| formula | space group | case | method | remark | highest-frequency Γ mode without LO–TO splitting [cm^-1] | experiment |
|---|---|---|---|---|---|---|
| ZnGa₂SiO₆ | P-3m1, trigonal | - | rVV10 | without LO-TO splitting | 771 | - |
| Cu3AsS4 | I-42m | +3% uniaxial strain along [100], other dimensions held | MACE-MPA-0 (machine-learned potential) | without LO-TO splitting | 275 | - |
| Cu₂In₄BiSbTe₄ | C222, orthorhombic | - | DFT (r2SCAN) | without LO-TO splitting | 177 | - |
| MgGa2GeN4 | Pmm2 | - | DFT (LDA) | without LO-TO splitting | 775 | - |
| ZnGe₂O₅ | C2/c, monoclinic | - | DFT (r2SCAN) | without LO-TO splitting | 892 | - |
| BaPb2 | P-3m1 | - | DFT (LDA) | without LO-TO splitting | 109 | - |
| Ga₇NAs₆ | R3, rhombohedral | - | DFT-PBEsol | without LO-TO splitting | 508 | - |
| Pb4SiGe5 | Cm | - | PET-OMat-S (machine-learned potential) | without LO-TO splitting | 326 | - |
| chalcopyrite silver gallium selenide | - | - | DFT (r2SCAN) | without LO-TO splitting | 240 | highest zone-centre phonon = 254.8 cm⁻¹ (Raman scattering) |
| InGa3Te2S2 | P3m1 | at 3 GPa | rVV10 | without LO-TO splitting | 295 | - |
| Ta₄Mo | R-3m, rhombohedral | uniaxial strain ∥ [11-20]: +0.75% | SevenNet-l3i5 (machine-learned potential) | without LO-TO splitting | 168 | - |
| CsRbSe₂ | Pmc2₁, orthorhombic | in the CsRbTe₂ lattice | DFT (r2SCAN) | without LO-TO splitting | 248 | - |
| Rb4ClBr3 | Pm-3m | -2.4% uniaxial strain along [110] | BEEF-vdW | without LO-TO splitting | 98 | - |
| monoclinic silicon arsenide | C2/m, monoclinic | - | HSE06+D3(BJ) | without LO-TO splitting | 540 | - |
| Na2CdGeTe2Se2 | C2 | on the lattice of Ag2CdGeTe2Se2 | DFT (r2SCAN) | without LO-TO splitting | 288 | - |
| BeZn₃S₄ | R3m, rhombohedral | uniaxial strain ∥ [1-100]: +2.4% | DFT-PBEsol | without LO-TO splitting | 591 | - |
| TiNi₂Al | Fm-3m, cubic | - | hybrid DFT (HSE06) | without LO-TO splitting | 325 | - |
| AlB₃As₄ | R3m, rhombohedral | under 20 GPa | PET-MAD-S 1.6 (machine-learned potential) | without LO-TO splitting | 775 | - |
| AlInWO₆ | P312, trigonal | (10-10) in-plane biaxial strain of +2% | DFT-PBEsol | without LO-TO splitting | 806 | - |
| NiCrF₆ | R-3, rhombohedral | - | DFT-PBEsol | without LO-TO splitting | 561 | - |
| Ti₂CuPd₅ | I4/mmm, tetragonal | (001) in-plane biaxial strain of -3.6% | EAM (force field) | without LO-TO splitting | 291 | - |
| Na₂LiTaS₄ | P-42m, tetragonal | under uniaxial strain of +2% in the [100] direction, other dimensions fixed | hybrid DFT (HSE06) | without LO-TO splitting | 444 | - |
| BeCd₂ZnTe₄ | R3m, rhombohedral | - | DFT-PBEsol | without LO-TO splitting | 465 | - |
| CdAl4P4Te | R3m | +1% uniaxial strain along [11-20] | DFT-PBEsol | without LO-TO splitting | 440 | - |